At the r2SCAN+U level, Dy2NiTcO6 [P21/c] (remark: 4f moments left out) shows a max. atomic moment of 1.65 μ_B, a μ_0M_s of 0.10 T and an energy by which FM order is favored over the best competing order of -53 meV per magnetic atom. According to DFT (r2SCAN), Hf5VSi4 [P4/m] has a max. atomic moment of 1.45 μ_B, a μ_0M_s of 0.00 T, a magnitude of the spin polarisation of the Fermi-level density of states of 0.00 % and an energy by which FM order is favored over the best competing order of -76 meV per magnetic atom. At the DFT (r2SCAN) level, cubic iron rhodium germanide Fe₂RhGe [F4̄3m] shows a max. atomic moment of 3.02 μ_B, a μ_0M_s of 1.25 T, a magnitude of the spin polarisation of the Fermi-level density of states of 22 % and an energy by which FM order is favored over the best competing order of 136 meV per magnetic atom. At the DFT (r2SCAN) level, trigonal Mg-Hf-Co compound MgHf₃Co₈ [P3m1] shows a max. atomic moment of 1.67 μ_B, a μ_0M_s of 0.73 T, a magnitude of the spin polarisation of the Fermi-level density of states of 46 % and an energy by which FM order is favored over the best competing order of 9 meV per magnetic atom. According to r2SCAN+rVV10, rhombohedral iridium sulfide Ir₃S₈ [R3̄] has a max. atomic moment of 0.21 μ_B, a μ_0M_s of 0.00 T and an energy by which FM order is favored over the best competing order of -17 meV per magnetic atom. According to DFT (r2SCAN), tetragonal Mn-Ni compound Mn₂Ni [I4/mmm] has a max. atomic moment of 3.73 μ_B, a μ_0M_s of 0.00 T, a magnitude of the spin polarisation of the Fermi-level density of states of 0.00 % and an energy by which FM order is favored over the best competing order of -137 meV per magnetic atom. At the DFT (r2SCAN) level, triclinic lithium niobium oxide Li₇Nb₈O₂₄ [P1] (remark: the magnetic order is undecided) shows a max. atomic moment of 0.72 μ_B, a μ_0M_s of 0.03 T and an energy by which FM order is favored over the best competing order of 0.0 meV per magnetic atom. In experiments on CrYO3 (Pnma), the ordered moment is 2.45 μB (for Cr, at 12 K, by neutron diffraction, on a powder). At the DFT (r2SCAN) level, perovskite CrYO₃ shows a max. atomic moment of 2.34 μ_B, a μ_0M_s of 0.00 T and an energy by which FM order is favored over the best competing order of -34 meV per magnetic atom. According to DFT (r2SCAN), Ni3(PO4)(P2O7) [P21/c] has a max. atomic moment of 1.71 μ_B, a μ_0M_s of 0.00 T and an energy by which FM order is favored over the best competing order of -12 meV per magnetic atom. According to r2SCAN+rVV10, CaMgBi [P4/nmm] (remark: the magnetic order is undecided) has a max. atomic moment of 0.19 μ_B, a μ_0M_s of 0.12 T and a magnitude of the spin polarisation of the Fermi-level density of states of 37 %. At the r2SCAN+U level, K2MnV4O12 [P21/c] (remark: the magnetic order is undecided) shows a max. atomic moment of 4.12 μ_B, a μ_0M_s of 0.19 T and an energy by which FM order is favored over the best competing order of 0.0 meV per magnetic atom. At the r2SCAN+U+rVV10 level, monoclinic MnIBr₃ [P2/c] shows a max. atomic moment of 3.92 μ_B, a μ_0M_s of 0.00 T and an energy by which FM order is favored over the best competing order of -8 meV per magnetic atom.